First-principles data

At the GGA-PBEsol level, Cu3S3SbTe in R3m shows a volume of 20.8 Å³/atom. At the B3LYP level, CuInMn2Te4 in I-42m shows a volume of 32.9 Å³/atom. At the r²SCAN level, O4SnZr in I-4m2 ((001) in-plane biaxial strain of +2.4%) shows a volume of 14.4 Å³/atom. At the HISS+SOC level, lithium thiogallate in I-42d shows a volume of 19.7 Å³/atom. Measurements on LiGaS2 (Pna21) find a volume of 19.90 Å³/atom (diffraction). According to HISS, AsBaO6Rh in P312 has a volume of 13.9 Å³/atom. At the EAM (force field) level, WPd3Cu2 in P4/mmm (remark: doubtful: it relaxed to a cell whose proportions differ from the given one's by over 8%) shows a volume of 14.6 Å³/atom. At the LDA level, CaCd2La in Fm-3m shows a volume of 26.7 Å³/atom. According to GGA-PBEsol, AlBO4Zn in I-4 has a volume of 10.1 Å³/atom. According to GGA-PBEsol, Al2AsIn3Sb4 in R3m (at a pressure of 1.5 GPa) has a volume of 30.2 Å³/atom. At the r²SCAN level, D1a Ni4W (-2% strain applied along the [100] axis) shows a volume of 11.3 Å³/atom. Experimentally, unstrained Ni4W (I4/m) has a volume of 11.67 Å³/atom (diffraction). According to PET-MAD-S 1.6+D3(BJ) (machine-learned potential), CuC2NH2I in P-1 has a volume of 14.6 Å³/atom. At the PET-MAD-S 1.6 (machine-learned potential) level, CuPS in Pnma shows a volume of 17.3 Å³/atom. At the vdW-DF2 level, Ga3Hf2Ir3Mg3Ti in Imm2 ((001) in-plane biaxial strain of +2.4%) shows a volume of 17.2 Å³/atom. At the GGA-PBEsol level, CaAl2S4 in I422 shows a volume of 21.2 Å³/atom. According to GGA-PBEsol, GeTaTi in P4/nmm has a volume of 16.7 Å³/atom. At the PET-OMAD-S (machine-learned potential) level, SSe2TeZn4 in Pmm2 shows a volume of 22.9 Å³/atom. According to MACE-MPA-0 (machine-learned potential), Ag3Pt in C2/m has a volume of 17.2 Å³/atom. At the GGA-PBEsol level, AlGa5N6 in P3m1 shows a volume of 11.2 Å³/atom. According to SevenNet-0 (machine-learned potential), lead hafnate in Ima2 has a volume of 15.7 Å³/atom. Experimentally, PbHfO3 (Pbam) has a volume of 14.10 Å³/atom (100 K, diffraction). At the PET-MAD-S 1.6+D3(BJ) (machine-learned potential) level, HgSeTe2Zn2 in Imm2 (+1% strain applied along the [010] axis) shows a volume of 28.3 Å³/atom. At the r²SCAN level, LiO2Y in P63/mmc shows a volume of 15.0 Å³/atom. As measured, LiO2Y (P21/c) has a volume of 12.87 Å³/atom (diffraction). According to AM05, AgAs2AuCs4 in C2/m has a volume of 36.4 Å³/atom. According to PET-OMAD-S (machine-learned potential), AgHfZn4 in P6/mmm has a volume of 15.5 Å³/atom. According to HSE, AlBNP in Pmm2 ((010) in-plane biaxial strain of -1%) has a volume of 10.9 Å³/atom. At the r²SCAN level, strontium peroxide in Pa-3 shows a volume of 15.9 Å³/atom. Experimentally, SrO2 (I4/mmm) has a volume of 13.76 Å³/atom (diffraction). According to LDA, AlCaGaS2Se2 in P21 ((010) in-plane biaxial strain of -0.8%) has a volume of 23.0 Å³/atom. According to r2SCAN+SOC, AgAlTa in P4/nmm has a volume of 17.1 Å³/atom. At the GGA-PBEsol level, BrClF4HfK2 in Cm (at a pressure of 1.5 GPa) shows a volume of 19.9 Å³/atom. According to HSE, SnZrBr6 in R-3 has a volume of 33.7 Å³/atom. According to PET-OMat-S (machine-learned potential), Al4NPAs2 in Amm2 has a volume of 19.0 Å³/atom. At the rVV10 level, C2ClNO in P-1 (at 3 GPa) shows a volume of 14.2 Å³/atom. According to GGA-PBEsol, Mg2PbSb4Si in I-4 ((001) in-plane biaxial strain of +1.6%) has a volume of 33.1 Å³/atom.